r2SCAN gives CaSnO3(011) surface (Cmcm) (top layer O, then O and O, from the bulk band edges) an E_vac − E_VBM of 7.64 eV. Experimentally, CaSnO3 (Pnma) has an ionisation energy of 8.207 eV (film, 17 nm, in situ UPS).
r2SCAN+rVV10 gives Cu3In3SiSe8(100) surface (P-4) (top layer half a layer of CuIn2, then 2 Se, from the bulk band edges) a CBM depth below vacuum of 4.65 eV.
r2SCAN predicts that the (001) surface of MgTiZn2 (P4/mmm) (ending in half a plane of MgTi over 2 Zn) has a mean tensile surface stress (τ_11 + τ_22)/2 of 1.3 N/m.
r2SCAN with HSE06 band edges gives a F_O center in BaBiSbO6 (P-31c) (chemical potentials set by the host's decomposition products) (remark: further charges may be stable) a ΔE_f(q = +1) with the Fermi energy at the VBM of -1.05 eV and a ΔE_f(q = -1) with the Fermi energy at the VBM of 4.42 eV.
r2SCAN predicts that Mn2CoGa(101) surface (Imm2) (top layer half a layer of Mn, then Mn and Ga) has a vacuum work function of 3.93 eV.
r2SCAN with HSE06 band edges predicts that a F_O center in Bi2Al4O9 (Pbam) (Wyckoff position 4g (0.14, 0.07, 0)) (remark: further charges may be stable) has a zero-phonon line for hole capture in charge state 0 of 3.53 eV, a Franck-Condon shift d_FC for capture of a hole by a center of charge 0 of 1.19 eV, an average phonon energy for hole capture in charge state 0 of 42 meV, a lower bound on the Huang–Rhys factor S for hole capture in charge state 0 of 28.3, a classical hole capture barrier from the configuration coordinate diagram (initial charge 0) of 1.16 eV and a free-to-bound emission peak (radiative hole capture, initial q = 0) of 2.34 eV.
r2SCAN gives a random alloy of Ta1.5Sb0.5O5 (C2/c) a volume per atom of 11.9 Å3/atom.
r2SCAN with HSE06 band edges gives a N_Se center in stannite-type CuZn2InSe4 (at the chemical potential limit most favorable to the defect) a ΔE_f(q = 0) with the Fermi energy at the VBM of 3.27 eV and a ΔE_f(q = -1) with the Fermi energy at the VBM of 3.33 eV.
DD-RSH-CAM gives a H_i center in Rb2Cd(SeO3)2 (R-3m) a trap level E_t − E_v (+/-) of 4.74 eV and a trap depth E_c − E_t (+/-) of 2.76 eV.
r2SCAN+U predicts that a random alloy of GdV0.375Ti0.625O3 (Pnma) has an E_form of -3.44 eV per atom.
r2SCAN predicts that NbFe6Al5(001) surface (Immm) (top layer Fe2Al2, then NbFe2Al) has a μ_loc (topmost Fe atoms) of 2.76 μ_B.
r2SCAN gives GdRu2Ge2(101) surface (I4/mmm) (top layer Ge, then Ru) a surface energy σ of 1.95 J/m^2.